DFT results

Calculations on lomonosovite (Na5Ti2Si2O9(PO4)) with r²SCAN yield a compression modulus of 94 GPa.
Calculations on Cu4 In1 Mn1 in #216 with r²SCAN yield a compression modulus of 126 GPa.
With r²SCAN, we obtain for Au4 Ca2 Ga3 Mg1 in #115 a compression modulus of 77 GPa.
With r²SCAN, we obtain for ordered Ba0.5Ca0.5GaSi in #194 a compression modulus of 56 GPa.
With r²SCAN, we obtain for Al2 Cr2 Fe1 Mn1 in #99 a compression modulus of 98 GPa.
Calculations on BaPb2(CO3)2F2 in R-3m with r2SCAN+rVV10 yield a compression modulus of 60 GPa.
With r2SCAN+U, we obtain for Cr1 La2 O5 in #62 a compression modulus of 115 GPa.
With r²SCAN, we obtain for Hf3 Ni2 Si3 in #63 a compression modulus of 180 GPa.
With r²SCAN, we obtain for La2ZrTiIr2 in Ibam a compression modulus of 96 GPa.
Calculations on O1 Zr3 in #155 with r²SCAN yield a compression modulus of 141 GPa.
With r2SCAN+rVV10, we obtain for Au3 Pr3 Sb4 in #220 a compression modulus of 85 GPa.
With r²SCAN, we obtain for NaBrO4·H2O in #15 a compression modulus of 17 GPa.
Calculations on La1 Pd5 Y4 in #123 with r²SCAN yield a compression modulus of 92 GPa.
When CuAu (alloy, Fm-3m) is measured, the bulk modulus is 163 GPa ((C11+2C12)/3 from measured elastic constants). Calculations on L10 CuAu in #123 with r²SCAN yield a compression modulus of 158 GPa.
Calculations on BaMn4Se8 in R-3m with r2SCAN+rVV10 yield a compression modulus of 28 GPa.
Calculations on Sr4Ti3O10 in I4/mmm with r²SCAN yield a compression modulus of 162 GPa.